Simulation summary

We ran PBE on trigonal B$_6$N$_3$As$_2$P [P31m, No. 157] and found that its bulk modulus B is 191 GPa.
When orthorhombic K$_2$AuSb [Cmcm, No. 63] is calculated with PBE (remark: doubtful), the total (electronic + ionic) dielectric constant is 14.4.
We ran PBEsol on the (110) CsCl-type ruthenium aluminide surface (10.5 Å thick film) and found that its nearest-neighbor distance averaged over all atoms is 2.564 Å, its film thickness t from the outermost nuclear positions is 8.380 Å and its shortest interatomic distance d$_{min}$ is 2.556 Å.
We ran r2SCAN on orthorhombic GaAl$_5$Sb$_6$ [Pmm2, No. 25] and found that its volume is 29.4 A^3/atom.
When trigonal sulfur [P3$_2$21, No. 154] is calculated with revPBE+D3(BJ), the volume is 22.1 A^3/atom. In the lab, S (Fddd) shows a volume of 26.15 Å³/atom (293 K, diffraction).
We ran PBE on Pb at the Sb position in NiAs-type palladium antimonide (1 of 16 replaced) and found that its near-Fermi-level density of states (DOS, window half-width ≈ 0.4 eV) is 0.434 states/eV per atom.
We ran PBE+D3(BJ) on Sb at the Sn position in trigonal TiSnS$_3$Se [P3m1, No. 156] (1 of 4 replaced) and found that its ΔE$_{sub}$ is 0.85 eV.
We ran PET-OMAD-S (machine-learned potential) on the (010) orthorhombic Rb$_2$Pd$_3$Se$_4$ surface [Fddd, No. 70] (11.1 Å thick film) and found that its γ$_{surf}$ is 0.69 J/m2.
When the (11-20) surface of wurtzite CdO [P63mc] (7.3 Å film) is calculated with PBEsol, the γ$_{surf}$ is 0.84 J/m2. In the lab, CdO (Fm-3m) shows a mean surface energy of 0.5 J/m² (rough surface enthalpy from heat of dissolution of powder, heat of solution calorimetry).
We ran PET-OMat-S (machine-learned potential) on the (010) monoclinic HfTi$_2$N$_3$ surface [C2/c, No. 15] (9.2 Å thick film) and found that its γ$_{surf}$ is 2.43 J/m2.
When an isolated sheet of orthorhombic cerium tritelluride [Cmcm, No. 63] (number of layers: 1) is calculated with PBE+D3(BJ), the workfunction is 4.58 eV.
We ran AM05 on cubic Pb$_3$SiGe$_4$ [P-43m, No. 215] and found that its volume is 29.4 A^3/atom.
When cassiterite (tin dioxide) is calculated with LDA, the calculated energy band gap is 1.08 eV. In the lab, it shows a band gap of 3.6 eV (bulk).
We ran revPBE on the (100) monoclinic TiWNi$_4$ surface [C2/m, No. 12] (3.9 Å thick film) and found that its near-Fermi-level density of states (DOS, window half-width ≈ 0.2 eV) is 1.417 states/eV per atom.
When cubic TeSe$_3$ [Im-3m, No. 229] is calculated with PET-OMAD-S (machine-learned potential), the formation energy is 0.06 eV/atom.
We ran PBEsol on orthorhombic platinum silicide and found that its volume is 14.9 A^3/atom. In the lab, it shows a volume of 14.79 Å³/atom (diffraction).
When orthorhombic TaNbAsP [Imm2, No. 44] is calculated with PET-MAD-S 1.6 (machine-learned potential), the volume is 16.7 A^3/atom.
When the (11-20) rhombohedral magnesium peroxide surface [R-3m, No. 166] (6.3 Å thick film) is calculated with PBEsol, the ionization potential (IP) is 4.76 eV.
We ran PBE+D3(BJ) on a thin film exposing the (110) face of indium arsenide (thickness of about 9 Å, with substitution of the outermost As by N) and found that its calculated energy band gap is 0.16 eV.
We ran PBE on Ga3AlN3P [P3m1] and found that its near-Fermi-level density of states (DOS, window half-width ≈ 0.4 eV) is 0.052 states/eV per atom.
We ran PBEsol on orthorhombic SnGeSi$_4$O$_{12}$ [C222, No. 21] and found that its mass density is 2.964 g cm⁻³, its nearest-neighbor distance averaged over all atoms is 1.642 Å, its unit cell dimension a is 5.181 Å, its cell parameter along the b axis is 9.229 Å, its unit-cell edge length c is 11.62 Å and its average distance from Ge to its 4 nearest neighbors is 1.737 Å.
When the (100) tetragonal Hf$_4$CN$_2$ surface [I-4m2, No. 119] (9.0 Å thick film) is calculated with PBEsol, the near-Fermi-level density of states (DOS, window half-width ≈ 0.2 eV) is 0.452 states/eV per atom.
We ran optB88-vdW on Ge at the Si position in tetragonal CoNiSi$_4$ [P4/mmm, No. 123] (-1% biaxial strain in the (001) plane, 1/16 doping) (remark: doubtful: it includes the strain energy of another functional's geometry) and found that its ΔE$_{sub}$ is 0.79 eV.
When ZrN [P63/mmc] is calculated with PBEsol (remark: doubtful), the average Fermi velocity is 4.758 10⁵ m/s.
We ran PBE on trigonal CdHgZn$_2$S$_4$ [P3m1, No. 156] and found that its elastic stiffness coefficient c$_{13}$ is 39.84 GPa, its elastic stiffness coefficient c$_{33}$ is 113.7 GPa, its elastic stiffness coefficient c$_{44}$ is 18.87 GPa, its Poisson's ratio (Voigt–Reuss–Hill average) is 0.334, its polycrystalline longitudinal elastic wave velocity v$_l$ is 4.145 km/s and its polycrystalline transverse sound velocity is 2.071 km/s.
We ran PBE on Cd at the Au position (site 3 of 3) in tetragonal Cu$_4$InAu$_3$Sn$_4$ [P4mm, No. 99] (1 of 6 replaced) and found that its ΔE$_{sub}$ is 0.40 eV.
We ran CHGNet 0.3.0 (machine-learned potential) on the (110) NaCl-type scandium monosulfide surface (3.6 Å thick film) and found that its γ$_{surf}$ is 0.63 J/m2.
We ran HSE06+D3(BJ) on the (0001) phenacite-type germanium nitride surface (6.2 Å thick film) and found that its calculated lowest direct bandgap is 2.162 eV.
We ran PBEsol on tetragonal CoAgAl$_2$ [P4mm, No. 99] and found that its formation energy is -0.13 eV/atom.
When a neutral B monovacancy in a sheet of boron phosphide (P-rich environment, 32 atoms per supercell) is calculated with PBE, the E$_{form}$ is 4.15 eV.
When trigonal TaVC [P3m1, No. 156] is calculated with PBEsol, the elastic stiffness coefficient c$_{33}$ is 476.4 GPa and the elastic stiffness coefficient c$_{44}$ is 100.2 GPa.
We ran PBE on rhombohedral Ti$_2$FeCoO$_6$ [R3, No. 146] and found that its calculated energy band gap is 0.16 eV.